First-principles data

According to GGA-PBEsol, In₆GaAlN₈ in P3m1 (+2.4% biaxial strain in the (0001) plane) (remark: doubtful: the gap is so narrow that the bands may be inverted) has a hole mass (harmonic mean over directions) of 0.427 m_e.
At the r²SCAN level, InAlBSb₃ in Cc (remark: doubtful: it includes the strain energy of another functional's geometry) shows an energy relative to the Cm order with 71% unlike pairs of 1.112 meV/atom.
According to DSH+SOC, MgHg2Zn3Te6 in Pmm2 (at 2 GPa) has a theoretical smallest direct gap of 1.556 eV.
According to LDA, Mo₅Cr in C2/m has a density of states within about 0.2 eV of the Fermi level of 0.664 states/eV per atom.
At the GGA-PBEsol level, Fr4CuBr3 in Cmmm shows a hole mass (harmonic mean over directions) of 1.406 m_e, a shear modulus (Hill average) of 4.92 GPa, a Young's modulus (Hill average) of 12.83 GPa, a median energy of the optical transitions of 6.778 eV and a Poisson's ratio (Hill average) of 0.302.
At the MACE-MPA-0 (machine-learned potential) level, V₄Si₂CN in P3̄m1 shows a shear modulus (Hill average) of 86.10 GPa, a Young's modulus (Hill average) of 217.2 GPa, an elastic constant C11 of 261.4 GPa, an elastic constant C12 of 102.5 GPa, an elastic constant C13 of 111.5 GPa and an elastic constant C33 of 201.0 GPa.
According to GGA-PBEsol, K₂MnCl₄Br₂ in I4/mmm (+1.2% uniaxial strain along [001]) (remark: doubtful) has a hole mass (harmonic mean over directions) of 1.197 m_e.
In experiments on PbHfO3 (perovskite, Pbam), the band gap is 3.4 eV (optical measurement). According to GGA-PBEsol, PbHfO₃ in I4/m has a theoretical smallest direct gap of 2.255 eV.
According to PET-OMat-S (machine-learned potential), Ti₃WAl₂ in P4/mmm (remark: without LO-TO splitting) has a highest zone-center phonon of 312 cm-1.
According to SCAN+rVV10, FeSbO₄ in I4₁md (remark: doubtful: a missing or small moment may come from starting with too little spin, or none) has a largest spin moment on one atom of 2.814 μB.
According to WC, KCrS2O8 in P-3 has a theoretical band gap of 2.13 eV.
According to r²SCAN+D3(BJ), YLuCl₂Br₄ in C2 (-0.75% biaxial strain in the (001) plane) has an energy relative to the unstrained cell of 0.637 meV/atom and a mean in-plane stress, positive in tension of -0.324 GPa.
At the WC level, Cu₂SnS₃ in P3̄m1 (on the lattice of Cd2SnS3) shows a density of states within about 0.2 eV of the Fermi level of 0.210 states/eV per atom.
Experimentally, C3H12GaN (R3m) has a volume of 9.78 Å³/atom (150 K, diffraction). At the rev-vdW-DF2 level, C₃H₁₂GaN in R3m shows a volume of 9.4 Å³/atom.
According to r²SCAN, Hf₂Nb₃MoN₆ in Amm2 (-3% biaxial strain in the (001) plane, other dimensions held) has a theoretical band gap of 0.00 eV.
According to HSE, SrHOBr in P6₃mc (on the lattice of SrHOCl) has an electron effective mass of 0.35 m_e.